First-principles data

Compound	Space group	Case	experiment	Theory	Remark	Highest zone-center phonon [cm-1]
AlNbO4	F-43m	-	-	PBEsol+U	without LO-TO splitting	1024
Mo$_2$SSe$_2$Te	R3m, rhombohedral	-	-	r2SCAN+D3(BJ)	without LO-TO splitting	431
ZrIr$_2$Ga	P4/mmm, tetragonal	-	-	MACE-MPA-0 (machine-learned potential)	without LO-TO splitting	206
1T-TaS$_2$	-	under uniaxial strain of +2.4% in the [11$\bar{2}$0] direction	unstrained TaS2 (2H, P63/mmc): highest zone-centre phonon = 400 cm⁻¹ (Raman spectroscopy)	rVV10	without LO-TO splitting	356
InNiCu$_2$Sn$_8$	I4/mmm, tetragonal	-	-	MACE-MPA-0 (machine-learned potential)	without LO-TO splitting	138
LiSc$_2$TaO$_6$	R3, rhombohedral	+0.75% (0001) biaxial strain	-	PBEsol	without LO-TO splitting	728
LaZrBi	P4/nmm	-	-	HSE06	without LO-TO splitting	203
LiAgZnSiSe$_4$	I$\bar{4}$, tetragonal	-	-	HISS+SOC	without LO-TO splitting	449
InGa$_2$AlSb$_4$	I$\bar{4}$, tetragonal	under uniaxial strain of +1% in the [110] direction	-	r2SCAN	without LO-TO splitting	298
CsIn2	Imma	-	-	HSE06	without LO-TO splitting	103
Zn$_2$SiGePAs$_3$	P1, triclinic	-	-	PBEsol	without LO-TO splitting	441
V$_4$AlSnC$_2$	P$\bar{6}$m2, hexagonal	-	-	PBEsol	without LO-TO splitting	696